{"formula": "LiCdAl3Si3O12", "sg": "P-3", "xc": "HSE06", "theoretical bandgap [eV]": 5.7}
{"formula": "PdBiSb", "sg": "P213, no. 198", "xc": "r2SCAN", "theoretical bandgap [eV]": 0.0}
{"formula": "carborundum (SiC)", "sg": "Pbca, no. 61", "xc": "HSE06", "theoretical bandgap [eV]": 3.5, "measured": "SiC (phase not stated): band gap 2.3 eV (298 K, one of two polymorphs)"}
{"formula": "stannous phosphite (SnHPO3)", "sg": "Cc, no. 9", "xc": "HSE06", "theoretical bandgap [eV]": 4.6}
{"formula": "dirubidium selenide (Rb2Se)", "sg": "Pnma, no. 62", "xc": "HSE06", "theoretical bandgap [eV]": 2.6}
{"formula": "GaMoTe2S", "sg": "R3m, no. 160", "xc": "HSE06", "theoretical bandgap [eV]": 1.4}
{"formula": "SnF3", "sg": "C2/c, no. 15", "xc": "HSE06", "theoretical bandgap [eV]": 5.0}
{"formula": "strontium manganese trioxide (SrMnO3)", "sg": "Pnma, no. 62", "xc": "HSE06", "theoretical bandgap [eV]": 4.2, "measured": "SrMnO3 (4H hexagonal perovskite, P63/mmc): band gap 2.5 eV (film, UV-Vis transmission)"}
{"formula": "LiCuAl2Ge4N8", "sg": "P1", "xc": "HSE06", "theoretical bandgap [eV]": 2.7}
{"formula": "Ag8AuV7F48", "sg": "C2/m, no. 12", "xc": "HSE06", "theoretical bandgap [eV]": 1.8}
{"formula": "ScInGaO2", "sg": "R-3m, no. 166", "xc": "r2SCAN", "theoretical bandgap [eV]": 0.0}
{"formula": "Ge16O", "sg": "Cm, no. 8", "case": "treated as non-magnetic", "xc": "r2SCAN", "theoretical bandgap [eV]": 0.1}
{"formula": "CsZr3CoP2Se2", "sg": "P3m1, no. 156", "case": "treated as non-magnetic", "xc": "r2SCAN", "theoretical bandgap [eV]": 0.0}
{"formula": "LiHg2GaS4", "sg": "Pmn21, no. 31", "xc": "DD-r2SCANH with spin-orbit coupling", "theoretical bandgap [eV]": 2.4}
{"formula": "Ba16Ag15Sb15PH", "sg": "Amm2", "xc": "HSEsol", "theoretical bandgap [eV]": 0.5}
{"formula": "TiSn2O4", "sg": "P42/mbc", "xc": "HSE06", "theoretical bandgap [eV]": 1.9, "measured": "optical gap 1.5 eV (roughly, the onset of the photovoltage, at an unstated temperature, by surface photovoltage spectroscopy, on a powder)"}